formula & space group & case & theory & result & observed \\
\hline
orthorhombic BaTe₃ & Cmcm, #63 & - & LDA & lowest zone-center optical phonon frequency (negative if imaginary) 21.45 cm^-1 & - \\
orthorhombic CaSrBaAs₂ & Cmc2₁, #36 & - & r²SCAN & lowest zone-center optical phonon frequency (negative if imaginary) 54.19 cm^-1; average lattice thermal conductivity at 300 K 1.227 W/m-K; average lattice thermal conductivity of the isotopically pure crystal at 300 K 1.234 W/m-K & - \\
tetragonal CoTa₂ & I4/mcm, #140 & - & HSE06 & lowest zone-center optical phonon frequency (negative if imaginary) 66.40 cm^-1 & - \\
Ba2MgS2Br2 & I4/mmm & +2% biaxial strain in the (100) plane & r²SCAN & lowest zone-center optical phonon frequency (negative if imaginary) 48.06 cm^-1; average high-frequency dielectric constant 3.897; isotropically averaged refractive index n(λ → ∞) 1.974 & - \\
triclinic ordered Zn₀.₅Cd₀.₅SnP₁.₅As₀.₅ & P1, #1 & (001) in-plane biaxial strain of +2% & PBEsol & lowest zone-center optical phonon frequency (negative if imaginary) 62.05 cm^-1 & - \\
calcite-type ScBO₃ & - & - & PBEsol & lowest zone-center optical phonon frequency (negative if imaginary) 175.2 cm^-1; average lattice thermal conductivity at 300 K 15.14 W/m-K; lattice contribution to the thermal conductivity normal to the c axis at 300 K 15.68 W/m-K; lattice thermal conductivity in the c direction at 300 K 14.07 W/m-K; average lattice thermal conductivity of the isotopically pure crystal at 300 K 15.27 W/m-K & thermal conductivity = 23 W/(m K) (along c, 300 K, absolute steady-state longitudinal heat flow) \\
tetragonal RuMoVTa & P4mm, #99 & biaxially strained by +1.5% in the (100) plane, cell otherwise fixed & HSE06 & lowest zone-center optical phonon frequency (negative if imaginary) 127.1 cm^-1 & - \\
trigonal AlB₅N₆ & P3m1, #156 & - & PBEsol & lowest zone-center optical phonon frequency (negative if imaginary) 154.0 cm^-1; average lattice thermal conductivity at 300 K 227.5 W/m-K; lattice contribution to the thermal conductivity normal to the c axis at 300 K 295.6 W/m-K; average lattice thermal conductivity of the isotopically pure crystal at 300 K 282.5 W/m-K & - \\